{"compound": "W2B3", "space_group": "Cmcm, #63", "method": "SCAN+rVV10", "remark": "doubtful: it includes the strain energy of another functional's geometry", "formation energy per atom [eV per atom]": -0.1}
{"compound": "Ba6Pd5O15", "space_group": "R32", "method": "PBEsol", "remark": "without LO-TO splitting", "maximum zone-center phonon frequency (no LO-TO splitting) [1/cm]": 607}
{"compound": "CsH3Zn2S2O10", "space_group": "C2/m", "method": "PBEsol", "computed band-gap energy [eV]": 4.0}
{"compound": "Co3RuAg6Cu6", "space_group": "Pm, #6", "method": "r²SCAN", "magnetization M [μB/atom]": 0.4}
{"compound": "In2AlGaSe6", "space_group": "P1", "method": "PBEsol", "directionally averaged hole effective mass (harmonic mean) [m₀]": 0.296}
{"compound": "BaSrLaBiO6", "space_group": "Cm, #8", "method": "r²SCAN", "50th-percentile optical transition energy [eV]": 7.828}
{"compound": "Na2InGaSe4", "space_group": "Amm2", "method": "LAK", "average volume per atom [Å^3/atom]": 29}
{"compound": "TiPdNiGa", "space_group": "F-43m", "method": "PBEsol", "bulk modulus B [GPa]": 180}
{"compound": "IrSn4", "space_group": "P3121", "method": "r²SCAN+rVV10", "average volume per atom [Å^3/atom]": 23, "experiment": "IrSn4 (I41/acd): volume 22.66 Å³/atom (diffraction)"}
{"compound": "C40 CrSi2", "system": "+1% [0001] uniaxial strain, lateral dimensions fixed", "method": "HSE06", "computed direct gap Eg,dir [eV]": 1.484, "experiment": "unstrained CrSi2 (P6222): smallest direct gap 0.67 eV (optical absorption)"}
{"compound": "ordered CdSe0.5Te0.5", "system": "2D slab", "method": "PBEsol", "density of states within about 0.2 eV of the Fermi energy [states/eV per atom]": 0.239}
{"compound": "Na2InBiI6", "space_group": "R3", "system": "+1% biaxial strain in the (0001) plane, other dimensions held", "method": "r²SCAN", "remark": "doubtful: the result may have an error that comes from the set-up or the analysis", "conduction-band effective mass [m₀]": 0.88}
{"compound": "Cu2CdGeS4", "space_group": "Ama2, #40", "method": "PBEsol", "formation energy per atom [eV per atom]": -0.3}
{"compound": "BaFeRhO6", "space_group": "P312", "system": "at 4.5 GPa", "method": "PBEsol", "remark": "doubtful", "average volume per atom [Å^3/atom]": 13}
{"compound": "Cs2PdMgBr6", "space_group": "I4/mmm", "method": "r²SCAN", "onset of the high-absorption region (α ≥ 10/μm) [eV]": 2.092, "reflectance R at λ = 589 nm [%]": 20.11, "refractive index at 589 nm": 2.510, "extinction coefficient at 589 nm": 0.497, "refractive index at 193 nm": 2.139, "extinction coefficient at 193 nm": 0.385}
{"compound": "CaCoNiSn2", "space_group": "I-4m2", "method": "LDA", "magnetization M [μB/atom]": 0.1}